Simulation summary

With LDA, we obtain for monoclinic La2Cu2Al3Ga3 [C2] a V/N of 18.3 A^3/atom. Calculations on cubic Ca4Ag16BiSb3 [P-43m] with HSE06 yield a V/N of 21.5 A^3/atom. Calculations on CaMgPH [P4/nmm] with r2SCAN yield a V/N of 17.5 A^3/atom. Calculations on orthorhombic Sr2Ca2SiGe [Imma] with SevenNet-l3i5 (machine-learned potential) yield a V/N of 31.9 A^3/atom. Calculations on orthorhombic LaPtNi4 [Cmmm] with MACE-MPA-0 (machine-learned potential) yield a V/N of 15.3 A^3/atom. With PET-MAD-S 1.6 (machine-learned potential), we obtain for NiAs-type SnCu [P63/mmc] a V/N of 18.7 A^3/atom. Experimentally, SnCu (P63/mmc) has a volume of 19.33 Å³/atom (diffraction). Calculations on tetragonal SrPdMnGe2 [I-4m2] with PBEsol yield a V/N of 19.0 A^3/atom. Calculations on rhombohedral Sc2Pd2Sn [R-3m] with r2SCAN yield a V/N of 18.3 A^3/atom. Calculations on monoclinic RbK3Te2Br8I4 [Pm] with PET-OMAD-S+D3(BJ) (machine-learned potential) yield a V/N of 33.4 A^3/atom. With r²SCAN+D3(BJ)-ATM, we obtain for rhombohedral MoPd4 [R-3m] a V/N of 14.8 A^3/atom. With MACE-MPA-0 (machine-learned potential), we obtain for orthorhombic TiTaCo2AlNi3 [Pmm2] a V/N of 12.6 A^3/atom. Calculations on orthorhombic SnGe5C2 [Pmm2] with GFN1-xTB (tight binding) yield a V/N of 16.5 A^3/atom. With PBEsol, we obtain for orthorhombic Hf4TiW [Amm2] a V/N of 19.7 A^3/atom. With PBEsol, we obtain for W3Ir [Pm-3n] a V/N of 15.4 A^3/atom. Calculations on monoclinic Ba4Sn2SiGe9 [Cm] with PET-MAD-S 1.6 (machine-learned potential) yield a V/N of 26.4 A^3/atom. Calculations on orthorhombic W2Ru2CoPdSi6 [Fmm2] with PBEsol yield a V/N of 15.2 A^3/atom.